Computed values

compound & space group & case & experiment & theory & remark & calculated VBM–CBM gap [eV] \\
\hline
W3Cu2Al4 & C2/m & - & - & PBEsol & - & 0.00 \\
Rb3NbSe2Te2 & Fmm2 & - & - & r2SCAN & - & 1.71 \\
PtS2O8 & C2/m & - & - & HSE06 & - & 3.54 \\
Sr2ZrPt3Sb4 & P-4m2 & -1.2% biaxial strain in the (001) plane & - & HSE12s+SOC & - & 0.00 \\
antiperovskite Ca3SnO & Pm-3m & - & - & PBE0 & - & 1.10 \\
C10H10Au2Cl2N2Se2 & P-1 & - & - & HSE06+D3 & - & 2.95 \\
CS14 & R-3m & at 4 GPa & - & evGW0@r2SCAN & - & 3.94 \\
RbKTiCl6 & I-4 & - & - & LAK & - & 2.53 \\
NbTa5Mo6 & Immm & - & - & r2SCAN & - & 0.00 \\
Ti4FeCu3 & P4/mmm & - & - & vdW-DF & - & 0.00 \\
AuAsSe & P21/m & at 4.5 GPa & - & HSE06 & - & 0.00 \\
CH7Ga3O & P-1 & -3.6% biaxial strain in the (010) plane & - & HSE06+D3(BJ) & - & 3.63 \\
Au2MgSiS3Se & Cm & - & - & GW (G0W0@HSE06) & - & 2.35 \\
LaCN2Cl & P21/m & -3.6% biaxial strain in the (001) plane & - & HSE06@PBE & - & 4.93 \\
Ba2TbSbO6 & Fm-3m & - & - & r2SCAN0 & - & 5.33 \\
orthorhombic AgCNS & - & +1% uniaxial strain along [001] & AgCNS (C2/c): band gap 3.4 eV (powder, nanostructure, diffuse reflectance) & evGW0@r2SCAN & - & 4.03 \\
Mg2BeCd3S6 & P3m1 & - & - & GLLB-SC & - & 3.00 \\
CIn4Cl6O & R3m & - & - & HSE06+D3 & - & 2.86 \\
Li2RaGeSe4 & I-42m & -2.4% uniaxial strain along [100] & - & DD-r2SCANH & - & 2.94 \\
Cd5HgS3Te3 & Cm & +1.6% biaxial strain in the (001) plane, other dimensions held & - & HSE06 & - & 1.08 \\
Y3Ni3Cd2N2 & R-3m & on the lattice of Y3Ni3Zn2N2 & - & HSE06 & - & 0.00 \\
TaV7 & I4/mmm & at 8 GPa & - & PBEsol & - & 0.00 \\
AuAgZn2In2 & P3m1 & - & - & PBEsol & - & 0.00 \\
Sc2TaPO8 & Cmmm & at 6 GPa & - & HSE06 & - & 3.07 \\
YScAlIn3Te6 & P1 & - & - & HSE06 & - & 0.93 \\
Rh2NiCuAl4 & Amm2 & on the lattice of Co2NiCuAl4 & - & HSE06 & - & 0.00 \\
AgIn5 & I4/mcm & at 2 GPa & - & HSE12 & - & 0.00 \\
LuCu6Se8 & Fm-3m & - & - & HSE06 & - & 0.00 \\
Ta3Zr2Fe2 & C2/m & -2.4% biaxial strain in the (001) plane & - & HSE06 & - & 0.00 \\
BaTaRhO6 & P312 & - & - & r2SCAN & - & 0.00 \\
Cs2PbF6 & Fm-3m & on the lattice of Cs2SnF6 & - & RS-DDH & - & 8.39 \\
SiTe & Imma & - & SiTe (amorphous): optical gap 1.24 eV (mobility edge to mobility edge transition, pump-probe reflectivity) & HSE06+D3(BJ) & doubtful & 0.22 \\